## rock salt LiCl (space group No. 225)
LDA results
volume per atom: 15.4 A^3/atom
lab value: volume 17.00 Å³/atom (diffraction)

## L12 Pd3Pb
PBEsol results
Poisson's ratio (Voigt–Reuss–Hill average): 0.344
aggregate compressional wave velocity V_P: 4.215 km/s
polycrystalline transverse sound velocity: 2.054 km/s
elastic-constant Debye temperature T_D: 270.1 K

## InAlP2 (space group P3m1)
PBEsol results
computed direct band gap: 1.555 eV
lab value: Al0.5In0.5P (alloy, F-43m): smallest direct gap 2.61 eV (film, 6e+17 carriers per cm³, p-type cladding layer in laser structure, photoreflectance)

## cubic BP, 12 GPa
PET-MAD-S 1.6 (machine-learned potential) results
volume per atom: 11.0 A^3/atom
lab value: BP (F-43m) at ambient pressure: volume 11.68 Å³/atom (diffraction)

## Sc2C (space group No. 166)
r2SCAN results
bulk resistivity × MFP, basal plane: 20.76 10⁻¹⁶ Ω m²
ρ_0λ along c: 220.4 10⁻¹⁶ Ω m²

## LiAu5 (space group F-43m)
r2SCAN results
volume per atom: 18.9 A^3/atom

## rhombohedral LiNbO3 (space group No. 161)
PET-OMAD-S (machine-learned potential) results
modulus of rigidity (Hill average): 68.32 GPa
VRH-averaged elastic modulus E: 169.9 GPa
single-crystal elastic constant C11: 199.9 GPa
single-crystal elastic constant C12: 48.22 GPa
single-crystal elastic constant C13: 68.83 GPa
single-crystal elastic constant C33: 225.0 GPa
lab value: shear modulus 68 GPa, Young's modulus 170 GPa, C11 199.2 GPa (296 K, ultrasonic velocities), C12 53 GPa (trigonal, single crystal, 298 K), C13 75.2 GPa (single crystal, constant electric field), C33 245 GPa (single crystal)

## NiAs-type PtSn (space group No. 194)
PBE results
volume per atom: 20.9 A^3/atom
lab value: volume 19.81 Å³/atom (diffraction)

## c-BN, +0.5% biaxial strain parallel to (111)
PBE results
electron effective mass: 0.39 m_e

## α-GeTe, (0001)-plane biaxial strain: +2%, cell clamped out of plane
PBE results
electron effective mass: 0.29 m_e

## T2-MgAl2C2
PW91 results
direction-averaged hole mass m_h (harmonic mean): 0.617 m_e

## ZnTe, +1.6% biaxial strain parallel to (001)
SevenNet-l3i5 (machine-learned potential) results
remark: without LO-TO splitting
maximum zone-center phonon frequency (no LO-TO splitting): 165 cm-1
lab value: unstrained ZnTe (F-43m): highest zone-centre phonon 176.8 cm⁻¹ (inelastic neutron scattering at room temperature)

## GaP
PBEsol results
volume per atom: 20.1 A^3/atom
lab value: volume 20.24 Å³/atom (diffraction)

## MoSi3C4 (space group P3m1)
PET-OMAD-S (machine-learned potential) results
remark: without LO-TO splitting
maximum zone-center phonon frequency (no LO-TO splitting): 840 cm-1

## zircon-type LuPO4 (space group I41/amd), at 3 GPa
PBEsol results
relative volume variation: -1.843 %

## D022 VAl3, [110] axis strained uniaxially by +1.5%
PBEsol results
volume per atom: 14.6 A^3/atom

## PtCu2Al (space group No. 164)
EAM (force field) results
remark: without LO-TO splitting
maximum zone-center phonon frequency (no LO-TO splitting): 279 cm-1

## NiRu (space group No. 123)
PBE results
average DOS within approximately ±0.2 eV of the Fermi level: 1.379 states/eV per atom
avg. Fermi velocity v_F: 3.713 10⁵ m/s

## MgS (space group No. 216)
LDA results
computed E_gap: 3.37 eV

## TiSb2 (space group No. 140), (001)-plane biaxial strain: +1.5%, cell clamped out of plane
PBEsol results
computed E_gap: 0.00 eV

## BaMg2BiAs (space group No. 12)
optB88-vdW results
direction-averaged hole mass m_h (harmonic mean): 0.144 m_e

## Zn2STe (space group P-4m2), +1.2% biaxial strain in the (001) plane
TASK results
direction-averaged hole mass m_h (harmonic mean): 0.332 m_e

## InN, +3% biaxial strain parallel to (0001)
PET-MAD-S 1.6 (machine-learned potential) results
volume per atom: 16.1 A^3/atom
lab value: unstrained InN (P63mc): volume 15.39 Å³/atom (diffraction)

## WVN2 (space group No. 187), at the lattice parameters of TaVN2
LDA results
average DOS within approximately ±0.2 eV of the Fermi level: 0.478 states/eV per atom
avg. Fermi velocity v_F: 4.417 10⁵ m/s

## W3Re2 (space group No. 166)
SevenNet-l3i5 (machine-learned potential) results
softest optical mode frequency at q = 0 (negative if unstable): 106.4 cm-1

## TaHf2C3 (space group P-3m1)
r2SCAN results
bulk resistivity × MFP, basal plane: 13.50 10⁻¹⁶ Ω m²
ρ_0λ along c: 15.32 10⁻¹⁶ Ω m²
Poisson's ratio (Voigt–Reuss–Hill average): 0.189
aggregate compressional wave velocity V_P: 6.535 km/s
polycrystalline transverse sound velocity: 4.049 km/s
elastic-constant Debye temperature T_D: 581.0 K

## NbIr (space group P4/mmm)
LDA results
volume per atom: 15.2 A^3/atom
lab value: volume 15.67 Å³/atom (diffraction)

## rutile ZnF2 (space group P42/mnm), +2% biaxial strain in the (001) plane
HSE06@PBE results
computed direct band gap: 6.132 eV
lab value: unstrained ZnF2 (P42/mnm): band gap 7.0 eV

## Ta2MoCN2 (space group No. 38)
PBEsol results
remark: without LO-TO splitting
maximum zone-center phonon frequency (no LO-TO splitting): 766 cm-1

## Hf3MoN4 (space group P-6m2)
PBEsol results
volume per atom: 11.0 A^3/atom

## β1-Cu3Al (space group No. 225), 10 GPa
LDA (VWN) results
average DOS within approximately ±0.2 eV of the Fermi level: 0.258 states/eV per atom
avg. Fermi velocity v_F: 11.92 10⁵ m/s

## wurtzite SiC, 20 GPa
PBEsol results
modulus of rigidity (Hill average): 194.9 GPa
VRH-averaged elastic modulus E: 479.8 GPa
single-crystal elastic constant C11: 599.2 GPa
single-crystal elastic constant C12: 182.1 GPa
single-crystal elastic constant C13: 115.0 GPa
lab value: SiC (6H, P63mc): Young's modulus 470 GPa (single crystal, 298 K, indentation on basal plane; platelets with minor 4H, indentation elastic recovery); SiC (phase not stated) at ambient pressure: shear modulus 170 GPa (polycrystal, 298 K)